Ba2OTe (space group P4/nmm) by HSE06 hybrid DFT => theoretical least direct gap 2.61 eV; vs measured: optical gap 3.0 eV (approximate value)
Tl2CdBr4 (space group P42/mcm) by r2SCAN meta-GGA => theoretical least direct gap 3.40 eV
RbFeO(SO4) (space group Pna21) by r2SCAN meta-GGA => theoretical least direct gap 1.34 eV
beta-BiI (space group C2/m) by HSE06 hybrid DFT => theoretical least direct gap 1.24 eV; vs measured: band gap 0.09 eV (ARPES)
NaAuS2 (space group Amm2), no spin by HSE06 hybrid DFT => theoretical least direct gap 1.81 eV, density 5.01 g/cm³
CuAuI4 (space group C2/c) by HSE06 hybrid DFT => theoretical least direct gap 0.80 eV
GdCu2I5 (space group C2/c) by r²SCAN+rVV10 => theoretical least direct gap 1.62 eV
molybdenum trioxide-II by r²SCAN+D4 => theoretical least direct gap 3.23 eV; vs measured: MoO3 (orthorhombic alpha-MoO3, Pnma): smallest direct gap 3.2 eV (nanostructure, diffuse reflectance spectroscopy)
Hg3Tc2O8 (space group P-1) by HSE06 hybrid DFT => theoretical least direct gap 2.16 eV
sodium ozonide (NaO3) (space group Imm2) by DFT (PBE) => theoretical least direct gap 1.16 eV
CsNaHgCl4 (space group I-4) by HSEsol => theoretical least direct gap 4.61 eV, density 3.44 g/cm³, energy above competing phases 37 meV/atom
AgAuS (space group Pnma) by HSE06 hybrid DFT => theoretical least direct gap 1.74 eV
tetragonal spinel cobalt manganite by r²SCAN+U+rVV10 => theoretical least direct gap 1.39 eV
cesium tetrafluoroborate (CsBF4) (space group P42/nmc) by HSE06 hybrid DFT => theoretical least direct gap 10.00 eV
K3TlV2O8 (space group P-3m1) by HSE06 hybrid DFT => theoretical least direct gap 4.15 eV
Bi2AlS4Cl (space group C2/m) by HSE06+D3 => theoretical least direct gap 2.43 eV, density 6.04 g/cm³, energy above competing phases 4 meV/atom